Computed values

Within OFR2, the Bi_Nb defect in K2NbO6Sn (Fm-3m) (1 in 4) (remark: doubtful: it includes the strain energy of another functional's geometry) is found to have a substitution energy E_sub of 7.95 eV.

Within r²SCAN+rVV10, As2CaCu2 (Cmme) is found to have a mean density of states in a window of roughly ±0.4 eV centred on EF of 0.276 states/eV per atom.

The neutral V_Nb defect (site 1 of 2) in HfNb2O8Ti (Pmm2) (24-atom cell, from the pure elements) was studied in rMS-RPBEl (remark: doubtful: it includes the strain energy of another functional's geometry), where its ΔEf equals 3.56 eV.

the Ge2SiTi3Zr3 (10-10) surface (P-62m) (18.2 Å film) was studied in r2SCAN meta-GGA, where its workfunction equals 3.51 eV.

Within MACE-MPA-0+D3(BJ) (machine-learned potential), the Ag3Cl4Li (100) surface (I-42m) (14.5 Å film) is found to have a surface energy γ of 0.36 J m⁻².

Within HSE12s, the C_Si defect (next to 2 Ge and 2 Sn) in Ge3Si2Sn3 (Pmm2) (1 in 8) is found to have a computed energy gap between occupied and unoccupied states of 0.028 eV.

In the lab, bulk Lu2Si2O7 (C2/m) shows an optical gap of 7.15 eV (10 K, exciton peak in synchrotron VUV luminescence excitation). Within HSE06 hybrid DFT, the (010) surface of Lu2Si2O7 (P21/c) (15.9 Å film) is found to have a computed lowest direct band-gap energy E_dir of 5.735 eV.

the Cu3Ni3Ti2 (10-10) surface (R32) (7.8 Å film) was studied in GGA-PBEsol, where its mean density of states in a window of roughly ±0.2 eV centred on EF equals 0.707 states/eV per atom.

Within DFT-LDA, the neutral V_In defect (site 1 of 5) in As2In5N2Sb (Cm) (30-atom cell, from the pure elements) (remark: doubtful: it includes the strain energy of another functional's geometry) is found to have a ΔEf of 2.79 eV.

Within HSE06 hybrid DFT, Br2Cl4Rb2Ru (I4/mmm) is found to have a net magnetization of 0.22 μB/atom.

A neutral Sc vacancy in YScInAl (P4mm) (32-atom cell, from the pure elements) was studied in HSE06 hybrid DFT (remark: doubtful: it includes the strain energy of another functional's geometry), where its ΔEf equals 1.04 eV.

CaGa4Pt6Sr (P6/mmm) was studied in SevenNet-0 (machine-learned potential), where its θD^el equals 214.8 K.

Within r²SCAN+SOC, the CTeY3 (110) surface (Cmcm) (14.6 Å film) (remark: doubtful: it includes the strain energy of another functional's geometry) is found to have a surface energy γ of 1.16 J m⁻².

Within GGA-PBEsol, In2Pd (I4/mcm) is found to have a mean density of states in a window of roughly ±0.4 eV centred on EF of 0.419 states/eV per atom.

the Cd3Mg2STe4 (100) surface (Imm2) (9.0 Å film) was studied in r2SCAN meta-GGA, where its computed band-gap energy equals 2.42 eV.

Within r2SCAN meta-GGA, Al2As8Ga5In (C2) is found to have a volume per atom of 23.4 A^3/atom.

Al2As8GaIn5 (Amm2) was studied in GGA-PBEsol, where its volume per atom equals 26.0 A^3/atom.

LaAu3 (P63/mmc) was studied in PET-OMat-S (machine-learned potential), where its E_form equals -0.71 eV/atom.

Within HSE06 hybrid DFT, the Cd2K2O4Sr (010) surface (C2/m) (7.4 Å film) is found to have an electron affinity χ of 1.88 eV.

Within OFR2, the W_Ta defect in FeRhTaZn (F-43m) (1 in 8) (remark: doubtful: it includes the strain energy of another functional's geometry) is found to have a substitution energy E_sub of 1.35 eV.

Within GGA-PBEsol, the NNi6Zn2 (111) surface (Fm-3m) (8.3 Å film) is found to have a surface energy γ of 1.99 J m⁻².

Within GGA-PBEsol, a neutral Y-on-Ga antisite in Y2Ga3Al3 (R-3m) (32-atom cell) is found to have a mean density of states in a window of roughly ±0.4 eV centred on EF of 0.383 states/eV per atom.

Within WC, the neutral V_Ru defect in RuYZn2 (I4/mmm) (32-atom cell) is found to have a mean density of states in a window of roughly ±0.4 eV centred on EF of 0.416 states/eV per atom.

A 2D slab of SeTe3W2 was studied in GGA-PBEsol (remark: doubtful), where its valence band maximum below the vacuum level equals 4.95 eV.